First-principles data

Compound; expt.; Functional; Volume [Å³/atom]
double perovskite barium magnesium tungstate; volume = 13.32 Å³/atom (diffraction); revPBE+D3; 13.4